According to optB88-vdW, Ni2P2S3Se3 (space group R3) has a net magnetic moment of 0.0 μB per atom.
At the WC level, intermetallic PtNi7 (space group C2/m) shows a net magnetic moment of 0.6 μB per atom.
At the PW91 level, a 2D sheet of vanadium tin selenide VSnSe4 (+1.5% in-plane biaxial strain) shows a net magnetic moment of 0.2 μB per atom.
According to DFT (PBE), beta-Co has a net magnetic moment of 1.7 μB per atom. Experimentally, it has a saturation moment per atom of 1.7 μB (fcc, approximate value).
According to DFT (LDA), the magnesium iron telluride Mg3FeTe4 (space group P-4m2) ((110)-plane biaxial strain: +2.4%) has a net magnetic moment of 0.0 μB per atom.
At the DFT (PBEsol) level, the calcium hafnium ruthenium oxide Ca2HfRuO6 (space group C2/m) shows a net magnetic moment of 0.2 μB per atom.
At the DFT (PBE) level, intermetallic CoCu (space group Cmmm) (P = 10 GPa) shows a net magnetic moment of 0.8 μB per atom.
At the DFT (r2SCAN) level, the sodium scandium manganese oxide NaScMn2O4 (space group P4/nmm) shows a net magnetic moment of 0.0 μB per atom.
At the DFT (PBE) level, the barium iron niobium oxide Ba2FeNbO6 (space group P4/mmm) (+1.5% (001) biaxial strain, out-of-plane dimension fixed) shows a net magnetic moment of 0.4 μB per atom.
At the DFT (PBEsol) level, CoZnO2 (space group Cm) (-1% biaxial strain in the (001) plane) shows a net magnetic moment of 0.8 μB per atom.
At the RPBE level, intermetallic Fe3Co2Cu7 (space group P-4m2) shows a net magnetic moment of 1.0 μB per atom.
According to DFT (r2SCAN), Y2VAs2O2 (space group P-6m2) (P = 2.5 GPa) has a net magnetic moment of 0.4 μB per atom.
According to revTPSS, the hafnium vanadium oxide HfVO4 (space group P-4m2) has a net magnetic moment of 0.2 μB per atom.
According to rev-vdW-DF2, the molybdenum vanadium telluride MoVTe4 (space group P-6m2) has a net magnetic moment of 0.1 μB per atom.
At the mBJ level, CdMnS2 (space group Cm) shows a net magnetic moment of 0.0 μB per atom.
At the DFT (LDA) level, intermetallic TiWAl4 (space group F222) shows a net magnetic moment of 0.0 μB per atom.
According to PBE+D3(BJ), the manganese chloride MnCl2 (space group P4_2/nmc) (remark: not the ground state) has a net magnetic moment of 1.7 μB per atom.
At the r2SCAN+rVV10 level, the copper fluoride CuF2 (space group Pbca) (uniaxial [100] strain of +0.5%) shows a net magnetic moment of 0.0 μB per atom.
According to DFT (PBEsol), intermetallic IrMn (space group Pm-3m) has a net magnetic moment of 2.0 μB per atom.
According to DFT (PBE), Ce2ScLuO6 (space group P3m1) has a net magnetic moment of 0.2 μB per atom.
According to DFT (PBEsol), TiCo2Hg (space group Fm-3m) (on the lattice of TiCo2Sn) has a net magnetic moment of 0.0 μB per atom.
At the DFT (PBE) level, ZrCrCo (space group Amm2) shows a net magnetic moment of 0.1 μB per atom.
At the PBE+U level, Na2FeGe2O6 (space group Fdd2) shows a net magnetic moment of 0.4 μB per atom.
According to LAK, TiBrCl (space group P4/nmm) has a net magnetic moment of 0.7 μB per atom.
According to DFT (r2SCAN), cubic perovskite CaCoO3 (P = 12 GPa) has a net magnetic moment of 0.5 μB per atom.
At the DFT (PBEsol) level, ThCr2Si2-type SrCo2P2 (space group I4/mmm) shows a net magnetic moment of 0.2 μB per atom.
At the PW91 level, Fe4AsP (space group P4mm) shows a net magnetic moment of 0.0 μB per atom.
At the DFT (r2SCAN) level, intermetallic Fe3Sn (space group Fm-3m) shows a net magnetic moment of 1.9 μB per atom. When Fe3Sn (P63/mmc) is measured, the saturation moment per atom is 1.7 μB (single crystal, 2 K, SQUID magnetometry).
According to DFT (PBEsol), chromite (FeCr2O4) (+2% (001) biaxial strain, out-of-plane dimension fixed) has a net magnetic moment of 0.3 μB per atom. Measurements on unstrained FeCr2O4 (spinel, Fd-3m) find a saturation moment per atom of 0.12 μB (4.2 K, at 10 kOe).
According to DFT (PBE), intermetallic CoPtPdZn (space group Pmm2) has a net magnetic moment of 0.6 μB per atom.
According to DFT (LDA), TiReS3Se (space group P3m1) (-3% (0001) biaxial strain, out-of-plane dimension fixed) has a net magnetic moment of 0.0 μB per atom.
According to DFT (PBEsol), the calcium cobalt oxide CaCo4O8 (space group R-3m) (uniaxial [0001] strain of +2%) has a net magnetic moment of 0.2 μB per atom.